DFT-PBEsol run on MgCaLi2Br4Cl2 (space group P1), uniaxially strained by -2% along [010] finished: calculated band gap = 4.64 eV
HSEsol run on Ni4AuPdRh2Ge4 (space group I4mm) finished: calculated band gap = 0.00 eV
HSE12 run on Pd3NiIr4Si4 (space group I-42m) finished: calculated band gap = 0.00 eV
DFT-HSE06 run on Ag4NaBr5 (space group I4/mmm) finished: calculated band gap = 2.24 eV
DFT-HSE06 run on V2NbHfC4 (space group Cmmm) finished: calculated band gap = 0.00 eV
DFT-HSE06 run on GaSc2N3 (space group I4/mmm) finished: calculated band gap = 1.51 eV
HISS run on AgCuFr2S4 (space group Amm2) finished: calculated band gap = 1.90 eV
DFT-r2SCAN run on GeSi2 (space group I4_1/amd), uniaxially strained by +1% along [100] finished: calculated band gap = 0.58 eV
DFT-r2SCAN run on cadmium cyanamide (space group R-3m), (11-20) biaxial strain, ε = +1.5% finished: calculated band gap = 2.66 eV
DD-r2SCANH run on delafossite silver gallium oxide (space group R-3m), (0001) biaxial strain, ε = -3% finished: calculated band gap = 2.27 eV [lab value: unstrained AgGaO2 (α, R-3m): band gap = 2.4 eV]
vdW-DF3-opt1 run on KCs4CuO2Se (space group P4/mmm) finished: calculated band gap = 0.73 eV
r2SCAN+SOC run on PtWS3Se (space group P3m1) finished: calculated band gap = 0.00 eV
HISS run on InGaSb2 (space group Pmn21) finished: calculated band gap = 0.59 eV [lab value: Ga0.5In0.5Sb (alloy, F-43m): band gap = 0.34 eV]
DFT-HSE06 run on CsH2I (space group Pmmn), (001) biaxial strain, ε = +0.8% finished: calculated band gap = 5.49 eV
B1WC run on BiBaK (space group F-43m) finished: calculated band gap = 1.34 eV
HISS run on Ir3Ru (space group Pmmm) finished: calculated band gap = 0.00 eV
HISS+SOC run on GaCu2Zr (space group Fm-3m), uniaxially strained by -0.75% along [111] finished: calculated band gap = 0.00 eV
HISS+SOC run on In4PAs2Sb (space group I-42m) finished: calculated band gap = 0.62 eV
DFT-HSE06 run on Cu2Nb (space group P6/mmm) finished: calculated band gap = 0.00 eV
DFT-r2SCAN run on SrAl2Se4 (space group Cccm) finished: calculated band gap = 3.69 eV
DFT-HSE06 run on TaLu2YO7 (space group Cmcm) finished: calculated band gap = 5.10 eV
DFT-r2SCAN run on TlPdPt (space group C2/m) finished: calculated band gap = 0.00 eV
DFT-HSE06 run on ordered Sr0.5Ca0.5O (space group R-3m) finished: calculated band gap = 4.93 eV
DFT-HSE06 run on GaAlIn2Se6 (space group P1) finished: calculated band gap = 1.95 eV
DFT-HSE06 run on SrBrCl (space group P4/nmm), 1 + 1 superlattice finished: calculated band gap = 5.42 eV
DFT-PBEsol run on IrLaSb (space group I4_1md) finished: calculated band gap = 0.00 eV
DFT-PBEsol run on GaLiSbH (space group P3m1) finished: calculated band gap = 0.61 eV
r2SCAN+SOC run on GaY3N (space group Pm-3m), uniaxially strained by -0.8% along [001] finished: calculated band gap = 0.00 eV
DFT (LDA) run on ilmenite-type zinc metagermanate (space group R-3), (0001) biaxial strain, ε = +2.4% finished: calculated band gap = 1.96 eV
AM05 run on AlV6Sb (space group Pm-3) finished: calculated band gap = 0.00 eV
DFT-HSE06 run on gamma-titanium aluminide (space group P4/mmm), uniaxially strained by -1% along [001] finished: calculated band gap = 0.00 eV [lab value: unstrained TiAl (phase not stated): band gap = 0 eV (metallic, no gap)]
DFT-HSE06 run on hexagonal gadolinium oxysulfide finished: calculated band gap = 3.94 eV [lab value: optical gap = 4.6 eV (roughly, at an unstated temperature)]